DFT (PBEsol) predicts that SnSiO4 in P-421m (remark: doubtful) has a κL along the c axis at room temperature of 17.76 W/m·K.

DFT (PBEsol) gives InAl4P3Bi2 in R3m (remark: doubtful) a κL along the c axis at room temperature of 3.353 W/m·K.

r2SCAN meta-GGA gives CdHgTe2 in P-4m2 (remark: doubtful: two programs disagree under PBEsol) a κL along the c axis at room temperature of 1.169 W/m·K.

DFT (PBEsol) gives Cd2ZnSeTe2 in P3m1 (remark: doubtful) a κL along the c axis at room temperature of 4.365 W/m·K.

DFT (PBEsol) gives CdHg2Zn3Te6 in P3m1 (remark: doubtful) a κL along the c axis at room temperature of 0.859 W/m·K.

Experiment gives MoTe2 (P63/mmc) a thermal conductivity of 2.5 W/(m K) (single crystal, along c, 300 K, TDTR). rVV10 gives 2H-MoTe2 in P63/mmc (remark: doubtful) a κL along the c axis at room temperature of 2.571 W/m·K.

r2SCAN meta-GGA predicts that Li2Be2PAs in P4mm (remark: doubtful) has a κL along the c axis at room temperature of 4.300 W/m·K.

r2SCAN meta-GGA gives Cs2Be2PAs in P-6m2 (remark: doubtful: two programs disagree under PBEsol) a κL along the c axis at room temperature of 2.502 W/m·K.

DFT (PBEsol) gives Ba2MgB2O6 in R-3m (remark: doubtful) a κL along the c axis at room temperature of 2.150 W/m·K.

r2SCAN meta-GGA predicts that In2Ga2Al3As7 in R3m (remark: doubtful) has a κL along the c axis at room temperature of 10.43 W/m·K.

DFT (PBEsol) gives CdZnO2 in P-4m2 (remark: doubtful) a κL along the c axis at room temperature of 12.65 W/m·K.

r2SCAN meta-GGA predicts that Mg2CdO3 in P-3m1 (-1.6% isotropic strain within the (10-10) plane) (remark: doubtful) has a κL along the c axis at room temperature of 9.512 W/m·K.

r2SCAN meta-GGA predicts that Ge5Si in P-3m1 (remark: doubtful) has a κL along the c axis at room temperature of 28.71 W/m·K.

r2SCAN meta-GGA predicts that MoN2 in P-6m2 (-3% isotropic strain within the (0001) plane) (remark: doubtful: two programs disagree under PBEsol) has a κL along the c axis at room temperature of 247.6 W/m·K.

DFT (PBEsol) gives chalcopyrite CuBSe2 (remark: doubtful) a κL along the c axis at room temperature of 8.929 W/m·K.

DFT (PBEsol) predicts that Be4ZnSe5 in R3m (remark: doubtful) has a κL along the c axis at room temperature of 15.30 W/m·K.

DFT (PBEsol) predicts that MgHg2ZnS4 in P3m1 (remark: doubtful) has a κL along the c axis at room temperature of 0.805 W/m·K.

r2SCAN meta-GGA gives Ga3Al2Sb5 in R3m (remark: doubtful: two programs disagree under PBEsol) a κL along the c axis at room temperature of 30.47 W/m·K.

r2SCAN meta-GGA gives InGa3P2As2 in P3m1 (remark: doubtful) a κL along the c axis at room temperature of 13.18 W/m·K.

Experimentally, BaCd2As2 (P-3m1) at ambient pressure has a thermal conductivity of 2.83 W/(m K) (polycrystal, 295 K, laser flash). r2SCAN meta-GGA predicts that CaAl2Si2-type BaCd2As2 in P-3m1 (at 2 GPa) (remark: doubtful: two programs disagree under PBEsol) has a κL along the c axis at room temperature of 3.709 W/m·K.

DFT (PBEsol) predicts that Al6P4AsSb in P3m1 (remark: doubtful) has a κL along the c axis at room temperature of 7.515 W/m·K.

r2SCAN meta-GGA gives Sc6InAlN8 in R3m (remark: doubtful) a κL along the c axis at room temperature of 8.453 W/m·K.

r2SCAN meta-GGA gives MgSnN2 in R3m (remark: doubtful) a κL along the c axis at room temperature of 37.90 W/m·K.

DFT (PBEsol) predicts that InAl4P5 in R3m (remark: doubtful) has a κL along the c axis at room temperature of 12.66 W/m·K.